{"compound": "indium monoselenide (InSe)", "space_group": "C2/m", "method": "r2SCAN+D3(BJ)", "cell volume per atom [A^3/atom]": 29.4}
{"compound": "ordered PbSe0.75Te0.25", "space_group": "C2/m", "method": "PET-MAD-S 1.6 (machine-learned potential)", "cell volume per atom [A^3/atom]": 31.0}
{"compound": "W-Pt compound WPt", "space_group": "Pmma", "method": "PET-OMAD-S (machine-learned potential)", "cell volume per atom [A^3/atom]": 15.1}
{"compound": "titanium molybdenum carbide (Ti2Mo2C3)", "space_group": "C2/m", "method": "r2SCAN", "cell volume per atom [A^3/atom]": 11.3}
{"compound": "Ge2 Pb2 Sn1", "space_group": "Imm2", "method": "LDA", "cell volume per atom [A^3/atom]": 29.9}
{"compound": "brookite titanium dioxide", "system": "ε_[001] = +1.6%, uniaxial", "experiment": "unstrained TiO2 (Pbca): volume = 10.72 Å³/atom (diffraction)", "method": "r2SCAN+D3(BJ)-ATM", "cell volume per atom [A^3/atom]": 10.7}
{"compound": "zincblende cadmium sulfide", "system": "ε_[110] = -1%, uniaxial", "experiment": "unstrained CdS (F-43m): volume = 24.81 Å³/atom (diffraction)", "method": "PBEsol", "cell volume per atom [A^3/atom]": 24.8}
{"compound": "molybdenum germanide (MoGe)", "space_group": "P2_13", "method": "PBEsol", "cell volume per atom [A^3/atom]": 15.1}
{"compound": "barium silver gold phosphide (Ba2AgAuP2)", "space_group": "P-6m2", "method": "r2SCAN", "cell volume per atom [A^3/atom]": 26.0}
{"compound": "ordered Mg0.75Zn0.25Te", "space_group": "P-43m", "method": "HSE06", "cell volume per atom [A^3/atom]": 32.6}
{"compound": "Sr-Ca-Pt-Zn compound SrCaPt3Zn", "space_group": "R3m", "system": "ε_[1-100] = -1.5%, uniaxial", "method": "r2SCAN", "cell volume per atom [A^3/atom]": 19.0}
{"compound": "Zr6Ag3Al2In", "space_group": "Cmmm", "method": "r2SCAN+rVV10", "cell volume per atom [A^3/atom]": 19.6}